r²SCAN gives spinel cobalt gallate a highest magnetic moment on any atom of 2.45 μ_B, a magnetization of 0.00 T and a FM stabilisation energy against the most favourable competing order of -14 meV per magnetic atom.
In the lab, Fe3Ge (Fm-3m) shows a saturation moment per atom of 1.323 μB (saturation magnetisation). In the lab, Fe3Ge (Pm-3m) shows an ordered moment of 2.2 μB (for Fe, magnetization and Mossbauer spectroscopy). r²SCAN gives Fe3Ge (Fm-3m) a highest magnetic moment on any atom of 2.71 μ_B, a magnetization of 1.76 T, a magnitude of the spin polarisation P at the Fermi energy of 47 % and a FM stabilisation energy against the most favourable competing order of 96 meV per magnetic atom.